First-principles data

We ran HSE06 on Ag2CdSiS3Te in Cm and found that its lowest optical phonon at the zone centre (negative if imaginary) is 39.64 cm⁻¹.
We ran MACE-MPA-0 (machine-learned potential) on Mg2ZrSO3 in Cm and found that its shear modulus (Hill average) is 40.10 GPa, its Young's modulus (Hill average) is 103.1 GPa, its highest zone-centre vibration of the computed cell is 604.3 cm⁻¹, its energy of mixing from Mg2ZrO4 and Mg2ZrS4 in the C2/m structure is 70.02 meV/atom, its Poisson's ratio (Hill average) is 0.285 and its longitudinal speed of sound in a polycrystal is 6.252 km/s.
When RuCu3Al2 in Cmmm (on the lattice of NiCu3Al2) is calculated with r²SCAN, the calculated band gap is 0.00 eV.
We ran OFR2 on Ca3YAl8 in P3m1 and found that its density of states within about 0.4 eV of the Fermi level is 0.512 states/eV per atom.
When RhSn2 in I4/mcm is calculated with optB88-vdW, the volume is 21.2 Å³ per atom. In the lab, it shows a volume of 19.37 Å³/atom (diffraction).
When YAg2 in I4/mmm is calculated with r²SCAN, the density of states within about 0.2 eV of the Fermi level is 0.379 states/eV per atom, the mean Fermi velocity is 6.097 10⁵ m/s, the Drude plasma energy (mean over directions) is 4.577 eV, the Drude plasma energy (in the basal plane) is 4.724 eV, the Drude plasma energy (along c) is 4.268 eV and the resistivity times mean free path, ρλ (mean over directions) is 16.54 10⁻¹⁶ Ω m².
We ran HSE06 on Rb2Mg2PBi in P4mm (on the lattice of K2Mg2PBi) and found that its calculated band gap is 1.51 eV.
We ran HSE06 on Cd3Zn2Se4Te in Cm and found that its calculated band gap is 1.55 eV.